Simulation summary

compound & symmetry & case & functional & remark & result & experiment \\
\hline
PtLaAs & I41md, #109 & +3% biaxial strain in the (110) plane, other dimensions held & PBEsol & - & electronic density of states near the Fermi level (within about 0.2 eV) 0.505 states/eV per atom; elastic strain energy 31.55 meV atom⁻¹; half-trace of the in-plane stress tensor (compression negative) 7.012 GPa & - \\
CdAgZr2 & P4/mmm, #123 & on the lattice of Zr2AgZn & r2SCAN+SOC & doubtful & electronic density of states near the Fermi level (within about 0.2 eV) 1.084 states/eV per atom & - \\
PdZr2Sb3 & P-4m2, #115 & - & optB88-vdW & - & electronic density of states near the Fermi level (within about 0.2 eV) 0.539 states/eV per atom & - \\
InCuAgSc & F-43m, #216 & - & HISS+SOC & - & electronic density of states near the Fermi level (within about 0.2 eV) 0.265 states/eV per atom; mean carrier speed at the Fermi energy 8.015 10⁵ m/s & - \\
CuAl2-type iron digermanide & - & -2.4% uniaxial strain along [001], other dimensions held & PBEsol & - & electronic density of states near the Fermi level (within about 0.2 eV) 0.452 states/eV per atom; spin polarization near the Fermi level -26.78 %; maximum site-projected spin moment 1.171 Bohr magnetons; elastic strain energy 8.038 meV atom⁻¹; uniaxial stress σ (positive in tension) -8.128 GPa & unstrained FeGe2 (tetragonal Al2Cu type, I4/mcm): ordered moment = 1.2 μB (for Fe) \\
La2MgCa & Fm-3m, #225 & - & optB88-vdW & - & electronic density of states near the Fermi level (within about 0.2 eV) 0.952 states/eV per atom; mean carrier speed at the Fermi energy 3.594 10⁵ m/s & - \\
Al3CuPd2 & P4/mmm, #123 & - & optB88-vdW & - & electronic density of states near the Fermi level (within about 0.2 eV) 0.285 states/eV per atom & - \\
B3N2As & P3m1, #156 & at 8 GPa & WC & - & electronic density of states near the Fermi level (within about 0.2 eV) 0.085 states/eV per atom & - \\
MnFeB2 & Amm2 & - & MS-B86bl & - & electronic density of states near the Fermi level (within about 0.2 eV) 0.419 states/eV per atom; mean carrier speed at the Fermi energy 3.959 10⁵ m/s; spin polarization near the Fermi level -8.16 %; maximum site-projected spin moment 2.356 Bohr magnetons & - \\
Sn3Cu2Sc & P6/mmm, #191 & - & HSE06 & - & electronic density of states near the Fermi level (within about 0.2 eV) 0.444 states/eV per atom; C11 66.83 GPa; C12 77.72 GPa; C13 45.58 GPa; C33 132.2 GPa; C44 -20.29 GPa & - \\
AuLaSTe & R-3m, #166 & - & rVV10+SOC & - & electronic density of states near the Fermi level (within about 0.2 eV) 0.028 states/eV per atom & - \\
TaYSb & P4/nmm, #129 & - & r2SCAN & - & electronic density of states near the Fermi level (within about 0.2 eV) 0.480 states/eV per atom; free-carrier plasma energy averaged over all directions 3.709 eV; basal-plane Drude plasma energy ħω_p 4.052 eV; ħω_p,c 2.904 eV; orientationally averaged ρλ figure of merit 20.04 10⁻¹⁶ Ω m²; ab-plane ρ × λ 16.84 10⁻¹⁶ Ω m² & - \\
SnGe5 & Imm2, #44 & - & vdW-DF3-opt1 & - & electronic density of states near the Fermi level (within about 0.2 eV) 0.043 states/eV per atom & - \\
NiCo4Sc5 & P4/mmm, #123 & +2.4% uniaxial strain along [100] & LDA & - & electronic density of states near the Fermi level (within about 0.2 eV) 0.661 states/eV per atom; spin polarization near the Fermi level 7.02 %; maximum site-projected spin moment 0.176 Bohr magnetons & - \\
PtRh2Ir & I-4m2, #119 & - & r2SCAN & - & electronic density of states near the Fermi level (within about 0.2 eV) 1.255 states/eV per atom; mean carrier speed at the Fermi energy 4.326 10⁵ m/s & - \\
MoO2I2 & C2/c, #15 & at 6 GPa & rVV10 & - & electronic density of states near the Fermi level (within about 0.2 eV) 0.190 states/eV per atom & - \\
Ta3HfCN3 & Pm-3m, #221 & - & PBEsol & - & electronic density of states near the Fermi level (within about 0.2 eV) 0.386 states/eV per atom; isotropic shear modulus μ (Hill approximation) 172.1 GPa; modulus of elasticity (Hill average) 441.1 GPa; C11 713.3 GPa; C12 147.5 GPa; C44 122.0 GPa & - \\
Sn2Sr & I41/amd, #141 & - & vdW-DF2 & - & electronic density of states near the Fermi level (within about 0.2 eV) 0.555 states/eV per atom & - \\
Ga2In2Ba & I4/mmm, #139 & - & r2SCAN & - & electronic density of states near the Fermi level (within about 0.2 eV) 0.214 states/eV per atom & - \\
GaSb2BAs4 & P3m1 & on the lattice of GaAl2BAs4 & LDA & - & electronic density of states near the Fermi level (within about 0.2 eV) 0.439 states/eV per atom & - \\
ZrWS2Se2 & P3m1, #156 & +1.6% biaxial strain in the (0001) plane & HSE12s & - & electronic density of states near the Fermi level (within about 0.2 eV) 0.227 states/eV per atom & - \\
Au5V & P4/mmm, #123 & - & TM & not the ground state; doubtful & electronic density of states near the Fermi level (within about 0.2 eV) 0.647 states/eV per atom & - \\
CuAuLaCa & F-43m, #216 & - & HSE12 & - & electronic density of states near the Fermi level (within about 0.2 eV) 0.494 states/eV per atom; mean carrier speed at the Fermi energy 6.540 10⁵ m/s & - \\
NbW2S4 & C2/m & - & HSE06 & - & electronic density of states near the Fermi level (within about 0.2 eV) 0.210 states/eV per atom & - \\
Cu4AgCa & F-43m, #216 & - & HISS+SOC & - & electronic density of states near the Fermi level (within about 0.2 eV) 0.349 states/eV per atom & - \\
IrBaO2 & Cmcm, #63 & - & r2SCAN & - & electronic density of states near the Fermi level (within about 0.2 eV) 0.406 states/eV per atom & - \\
Ba2Cu3S5 & Cmmm & +1% biaxial strain in the (001) plane & N12 & - & electronic density of states near the Fermi level (within about 0.2 eV) 0.341 states/eV per atom; elastic strain energy 1.926 meV atom⁻¹; half-trace of the in-plane stress tensor (compression negative) 1.560 GPa & - \\
silicon ditelluride & Ibam, #72 & at 6 GPa & r2SCAN+D4 & - & electronic density of states near the Fermi level (within about 0.2 eV) 0.183 states/eV per atom & - \\
CoTi3 & Immm, #71 & - & WC & - & electronic density of states near the Fermi level (within about 0.2 eV) 1.194 states/eV per atom; mean carrier speed at the Fermi energy 2.427 10⁵ m/s & - \\
WPd4 & R-3m & - & HISS & - & electronic density of states near the Fermi level (within about 0.2 eV) 0.687 states/eV per atom & - \\
Sn2PdLaSi & I4mm, #107 & - & PBEsol & - & electronic density of states near the Fermi level (within about 0.2 eV) 0.279 states/eV per atom & - \\
NiTi3 & Pm-3n, #223 & - & HSE06 & - & electronic density of states near the Fermi level (within about 0.2 eV) 0.839 states/eV per atom & - \\